Simulation summary

PET-OMat-S+D3(BJ) (machine-learned potential) gives GaAl4PAs4 (space group R3m) (+2% biaxial strain in the (0001) plane) a mean atomic volume of 23 Å³/atom.

PET-OMat-S (machine-learned potential) gives Pt3NiSi4 (space group Pm) (-1% biaxial strain in the (010) plane) a mean atomic volume of 14 Å³/atom.

DFT (PBEsol) gives Sc2AlBiO6 (space group R3) (R3 order with 100% unlike pairs) a mean atomic volume of 12 Å³/atom.

SCC-DFTB (tight binding) predicts that Ag (space group Fm-3m) has a mean atomic volume of 19 Å³/atom. Experimentally, Ag (Fm-3m) has a volume of 16.87 Å³/atom (diffraction).

DFT (PBEsol) gives rock-salt ZrO (space group Fm-3m) a mean atomic volume of 12 Å³/atom. Experimentally, it has a volume of 12.33 Å³/atom (diffraction).

SevenNet-0 (machine-learned potential) gives Mg2AsO5 (space group Pnnm) a mean atomic volume of 14 Å³/atom.

revPBE predicts that FeMo (space group Pm-3m) has a mean atomic volume of 14 Å³/atom.

BLYP gives molybdenum mononitride (space group P63/mmc) a mean atomic volume of 11 Å³/atom. In experiments on MoN (P63mc), the volume is 10.01 Å³/atom (diffraction).